{"compound": "zinc hafnium titanium nitride Zn2HfTiN4", "space_group": "Cm, No. 8", "method": "HSE06+D3", "cell volume per atom [Å³/atom]": 11}
{"compound": "NaCuSe", "space_group": "P4/nmm", "method": "r²SCAN", "cell volume per atom [Å³/atom]": 19, "lab value": "volume = 19.11 Å³/atom (diffraction)"}
{"compound": "magnesium palladium antimonide Mg3Pd13Sb2", "space_group": "I4/mmm, No. 139", "method": "r²SCAN", "cell volume per atom [Å³/atom]": 16}
{"compound": "CsTa2CP2", "space_group": "P4/mmm, No. 123", "method": "GGA-PBE", "cell volume per atom [Å³/atom]": 23}
{"compound": "yttrium gallium tantalum oxide Y2GaTaO7", "space_group": "Imma, No. 74", "method": "r²SCAN+rVV10", "cell volume per atom [Å³/atom]": 12}
{"compound": "cesium cadmium sulfide Cs2CdS2", "space_group": "Ibam, No. 72", "method": "r²SCAN+rVV10", "cell volume per atom [Å³/atom]": 34}
{"compound": "ThSc2ZrSb2", "space_group": "P2221", "method": "r²SCAN+rVV10", "cell volume per atom [Å³/atom]": 25}
{"compound": "sodium zirconium fluoride Na2ZrF6", "space_group": "Immm, No. 71", "method": "r²SCAN", "cell volume per atom [Å³/atom]": 12, "lab value": "Na2ZrF6 (P21/c): volume = 13.34 Å³/atom (diffraction)"}